SrAs2O6 [P-31m] by PBEsol -> rise of pressure for each kelvin at fixed volume and 300 K by PBEsol 1.98 MPa/K
Fe₂NiP₆ [Pnnm] by PBE -> net magnetic moment 0.00 μB per atom
Li₄CoFe₃O₈ [C2/m] by r2SCAN+U -> density 4.37 g/cm³
LiPO2F2 [P-421m] by rev-vdW-DF2 -> formation energy -1.95 eV per atom
Ag3AsO4 [P-43n] by r2SCAN -> formation energy -0.74 eV per atom [experiment: formation enthalpy = -634 kJ/mol (powder, 298 K, tabulated standard enthalpy)]
AuI₂Cl [P2₁/m] by r2SCAN+rVV10 -> volume 31.8 Å³ per atom
scandium chromite [C2] by r2SCAN -> density 4.51 g/cm³, cohesive energy 6.29 eV/atom
LiBeVO4 [I-4] by r2SCAN -> volume 11.0 Å³ per atom
gallium(III) bromide [I222] by r2SCAN, of the electrons alone -> refractive index 1.802, birefringence 0.055
CsCrVCl₆ [P3m1] by r2SCAN+U+rVV10 -> net magnetic moment 0.00 μB per atom
Lu₃Pt₂AuIn₃ [P6̄2m], NM calculation by r2SCAN -> shear modulus 47 GPa, Young's modulus 124 GPa
Cs₄Pb₅ [P2₁] by r2SCAN -> net magnetic moment 0.00 μB per atom
Ba₂Fe(CN)₆ [P3̄] by r2SCAN+rVV10 -> net magnetic moment 0.00 μB per atom
Rb₂SiOS₂ [C2/m] by HSEsol -> formation energy -1.68 eV per atom
CaSnBr₄ [C2/m] by r2SCAN+rVV10 -> volume 33.0 Å³ per atom
SrMn₄O₅ [P1̄] by r2SCAN+U -> calculated band gap 2.05 eV
Tl2Al4Te9 [P-1] by r2SCAN+rVV10 -> density 5.77 g/cm³, cohesive energy 3.29 eV/atom
layered perovskite dipotassium tetrafluorozincate by r2SCAN0 -> formation energy -2.96 eV per atom
Na13Ca2U2P3 [R-3m], compare: mixture by RPBE against the same mixture -> energy in RPBE above the mixture of its competing phases 39 meV per atom
SrNi₂F₆ [I4̄2m], transition: Néel by r2SCAN+U fit to orders, Monte Carlo -> Néel temperature by the fit to orders 168 K
CrV₂O₅ [Cc] by r2SCAN -> largest atomic moment 2.32 μB, magnetisation 0.87 T, size of the spin polarisation at Fermi level 100 %, lead of parallel spins over the best other order 13 meV per magnetic atom
BaBr₆ [C2/c] by r2SCAN -> bulk modulus 12 GPa
LaHBr₂ [P6₃/mmc] by HSE06 -> calculated band gap 4.86 eV
tetragonal davemaoite (monocalcium silicate) by PBE -> formation energy -2.77 eV per atom [experiment: CaSiO3 (pseudowollastonite (α)): formation enthalpy = -377.4 kcal/mol, or -3.273 eV/atom (298 K)]